Simulation summary

At the GGA-PBEsol level, TaNbTi in Imma shows a density of electronic states g(E) within roughly 0.2 eV on either side of the Fermi level of 1.349 states/eV per atom, a shear modulus (VRH average) of 41.19 GPa, a Hill Young's modulus EH of 114.3 GPa, a polycrystalline Poisson's ratio ν (Hill average) of 0.387, a longitudinal sound velocity vl (polycrystalline) of 4.655 km/s and a transverse sound velocity vt of the polycrystalline aggregate of 1.999 km/s.

According to GGA-PBEsol, CoInO4 in P21/c (on the lattice of IrInO4) has a net magnetization of 0.33 μ_B/atom.

As measured, MoTe2 (P63/mmc) has a highest zone-centre phonon of 290 cm⁻¹ (micro-Raman). According to rVV10, 2H-MoTe2 in P63/mmc (remark: without LO-TO splitting) has an ω_max(Γ) of 273 cm^-1.

According to vdW-DF3-opt2, BaPdTe₂O₆ in C2/c has a hole conductivity effective mass (directional harmonic mean) of 1.730 m_0.

According to HSE06, HfTiMnNi in P4mm has a bulk modulus B of 172 GPa.

At the GGA-PBEsol level, Mg₃Zn₃S₂Se₂Te₂ in P1 (remark: doubtful) shows a hole conductivity effective mass (directional harmonic mean) of 0.629 m_0.

According to LDA, BaScPt₂Zn in I4̄m2 (remark: doubtful: it includes the strain energy of another functional's geometry) has a formation energy from the elements of -0.78 eV/atom.

According to r²SCAN, Hf₂GaBi₃ in P4̄m2 (-3% isotropic strain within the (001) plane) (remark: without LO-TO splitting) has an ω_max(Γ) of 196 cm^-1.